With LDA, we obtain for beta-GaN a cell volume per atom of 11.1 Å³/atom. As measured, GaN (P63mc) has a volume of 11.52 Å³/atom (diffraction).
Calculations on tetragonal CaYSeS (space group P4/mmm) (1 + 1 superlattice) with optB88-vdW yield a cell volume per atom of 23.2 Å³/atom.
Calculations on tetragonal Zr₄Co₃Ga (space group P4/mmm) with PBEsol yield a cell volume per atom of 16.2 Å³/atom.
With PET-MAD-S 1.6 (machine-learned potential), we obtain for Ta2AsP (space group Cm) a cell volume per atom of 16.5 Å³/atom.
Calculations on tetragonal Co₄LiGaGe₂ (space group P4/mmm) (1 + 1 superlattice) with PBEsol yield a cell volume per atom of 11.1 Å³/atom.
With r2SCAN, we obtain for SrNiSn (space group C2/m) a cell volume per atom of 25.2 Å³/atom.
With vdW-DF3-opt1, we obtain for tetragonal LaAgIn₃ (space group I4mm) a cell volume per atom of 25.0 Å³/atom.
With PET-OMat-S (machine-learned potential), we obtain for BeMgCdSSe2 (space group Pmm2) (1 + 1 superlattice) a cell volume per atom of 23.1 Å³/atom.